Simulation summary

Task: estimate the PBE result for FeScBi2O6 (space group R3, no. 146).
Answer: net magnetic moment 0.50 μB per atom

Task: estimate the PET-MAD-S 1.6 (machine-learned potential) result for In2Pt (space group Fm-3m, no. 225).
Answer: volume 21.9 Å³ per atom
Measurements on In2Pt (Fm-3m) find a volume of 21.48 Å³/atom (diffraction).

Q: What does HSE06 give for AlB3N3P (space group Pmm2, no. 25)?
A: The calculated smallest direct gap is 2.584 eV.

Q: What does HSE06@PBE give for Li3AsO4 (space group Pmn21) (-1.2% uniaxial strain along [001])?
A: The calculated band gap is 6.16 eV.

Q: What does PBE give for Pb2Rb2H5Br (space group P4/mmm, no. 123)?
A: The volume is 24.4 Å³ per atom.

Task: estimate the MACE-MPA-0 (machine-learned potential) result for VZnO3 (space group Cmcm, no. 63).
Answer: volume 14.7 Å³ per atom

Task: estimate the PET-OMat-S (machine-learned potential) result for Ga3Ni5 (space group Cmmm, no. 65) (+1% [100] uniaxial strain).
Answer: volume 11.9 Å³ per atom
Experimentally, unstrained Ga3Ni5 (Cmmm) has a volume of 11.92 Å³/atom (diffraction).

Q: What does PBE give for SnTiBa2O6 (space group P4/mmm, no. 123) (under biaxial strain of -2% in the (001) plane)?
A: The lattice constant a is 5.678 Å, the lattice constant c is 4.182 Å, the density is 6.617 g/cm³, the mean distance to the nearest neighbour is 2.168 Å, the shortest distance from O to its first shell of neighbours is 1.952 Å and the longest distance from O to its first shell of neighbours is 2.091 Å.

Task: estimate the HSE06 result for ZnCdSeTe (space group P3m1, no. 156) (under biaxial strain of -1% in the (0001) plane).
Answer: calculated band gap 0.42 eV

Task: estimate the PBE result for InCu (space group P-3m1, no. 164).
Answer: density of states within about 0.2 eV of the Fermi level 0.373 states/eV per atom

Task: estimate the rev-vdW-DF2 result for PbCdTe2 (space group P-6m2) (at 1.5 GPa).
Answer: volume 38.9 Å³ per atom

Q: What does PBE+U give for Fe8ZnCr3O16 (space group P-4m2, no. 115)?
A: The net magnetic moment is 1.00 μB per atom.

Task: estimate the LDA result for NbZr2HfSi4 (space group Pmmm, no. 47).
Answer: density of states within about 0.2 eV of the Fermi level 0.503 states/eV per atom

Task: estimate the PET-MAD-S 1.6 (machine-learned potential) result for ZnCdSSe (space group Pmm2, no. 25).
Answer: bulk modulus 60 GPa

Task: estimate the PBE result for TiMg2SiO6 (space group R3, no. 146) (+1% [0001] uniaxial strain).
Answer: lattice constant a 4.955 Å, lattice constant c 13.86 Å, density 3.729 g/cm³, mean distance to the nearest neighbour 1.874 Å, shortest distance from Ti to its first shell of neighbours 1.899 Å and longest distance from Ti to its first shell of neighbours 2.063 Å

Task: estimate the PET-OMat-S (machine-learned potential) result for VNb4N5 (space group P-6m2, no. 187) (ε_biax = +2% in the (0001) plane, all other strains zero).
Answer: energy relative to the unstrained cell 18.71 meV/atom and mean in-plane stress, positive in tension 13.41 GPa